DFT results

3R-LaCuO2, at 16 GPa by PBEsol → calculated band gap 2.32 eV
zincblende ZnS, (001) in-plane biaxial strain of +1% by mBJ → calculated band gap 3.71 eV; vs experimental value: unstrained ZnS (sphalerite, F-43m): band gap 3.6 eV
AlB2P3 in Imm2 by GW (G0W0 from PBE) → calculated band gap 1.11 eV
Ge3Si in P3m1, -4.5% biaxial strain in the (0001) plane by PBE → calculated band gap 0.00 eV
Al2BP3 in P3m1, -2.4% biaxial strain in the (0001) plane, other dimensions held by HSE06 → calculated band gap 1.30 eV
zincblende BeTe, +1% uniaxial deformation along [111], cell otherwise fixed by PBE+D3(BJ) → calculated band gap 2.98 eV; vs experimental value: unstrained BeTe (F-43m): band gap 2.8 eV (indirect)
AlB2-type HfB2, uniaxial strain ∥ [0001]: -2.4% by PBEsol → calculated band gap 0.00 eV; vs experimental value: unstrained HfB2 (P6/mmm): band gap 0 eV (a metal, no gap)
B1 CsH by GW (G0W0 from PBE) → calculated band gap 4.24 eV; vs experimental value: band gap 4.4 eV (at zero pressure)
WMoCSi in Pmm2 by PBEsol → calculated band gap 0.00 eV
YTlSe2 in R-3m by HSE06 → calculated band gap 1.83 eV
Sc2Ge in P63/mmc by PBEsol → calculated band gap 0.00 eV
hexagonal La2O3, uniaxial strain ∥ [0001]: -2.4% by LDA → calculated band gap 3.63 eV; vs experimental value: unstrained La2O3 (P-3m1): band gap 6.0 eV (indirect, approximate)
GaAs, (001) in-plane biaxial strain of -3% by HSE06@PBE → calculated band gap 1.40 eV; vs experimental value: unstrained GaAs (F-43m): band gap 1.42 eV (300 K, bulk)
cubic perovskite RbZnF3 in Pm-3m by HSE06@PBE → calculated band gap 6.29 eV
WMoSi in F-43m, at the lattice parameters of WRuSi by r2SCAN → calculated band gap 0.00 eV
GaAlN2 in P3m1 by LDA → calculated band gap 2.89 eV
WC-type NbN in P-6m2, +2% biaxial strain in the (11-20) plane by PBEsol → calculated band gap 0.00 eV; vs experimental value: unstrained NbN (phase not stated): band gap 0 eV (a metal, no gap)
In2AlN3 in Imm2 by HSE06@PBE → calculated band gap 1.56 eV
AlBP2 in P-4m2, (110) in-plane biaxial strain of -1.5% by PBE → calculated band gap 0.60 eV
6H-SiC in P63mc by HSE06@PBE → calculated band gap 2.97 eV; vs experimental value: band gap 3.0 eV (6H, indirect)
ZrPtGe in F-43m, (111) in-plane biaxial strain of +1% by GW (G0W0 from PBE) → calculated band gap 1.38 eV
AlPO4 in I-4, at 4 GPa by HSE06@PBE → calculated band gap 8.10 eV; vs experimental value: AlPO4 (phase not stated) at ambient pressure: optical gap 8.1 eV
YSeH in P-6m2 by revPBE → calculated band gap 1.56 eV
zinc-blende GaSb in F-43m, +2% biaxial strain in the (110) plane, other dimensions held by PBE → calculated band gap 0.00 eV; vs experimental value: unstrained GaSb (sphalerite, F-43m): band gap 0.72 eV (at Γ)
CdCl2 in R-3m, +2.4% biaxial strain in (0001), no Poisson relaxation by HSE06@PBE → calculated band gap 4.62 eV; vs experimental value: unstrained CdCl2 (R-3m): band gap 6.4 eV (single crystal, near-normal-incidence reflectance)
BeZnS2 in P3m1 by HSE06@PBE → calculated band gap 4.23 eV
Pt2Si in I4/mmm, at 2.5 GPa by LDA → calculated band gap 0.00 eV
zincblende BeS by GW (G0W0 from PBE) → calculated band gap 4.41 eV; vs experimental value: band gap 5.5 eV
rocksalt CaS, (111) in-plane biaxial strain of -0.8% by HSE06 → calculated band gap 3.31 eV; vs experimental value: unstrained CaS (cubic, Fm-3m): band gap 4.52 eV (single crystal, indirect, optical absorption)
VB2 in R-3m by r2SCAN → calculated band gap 0.00 eV; vs experimental value: VB2 (phase not stated): band gap 0 eV (metallic, no gap)
InAlPAs in P3m1, +2.4% biaxial strain in (0001), no Poisson relaxation by HSE06@PBE → calculated band gap 1.68 eV
InScN2 in P-4m2, at the lattice parameters of InGaN2 by GW (G0W0 from PBE) → calculated band gap 2.35 eV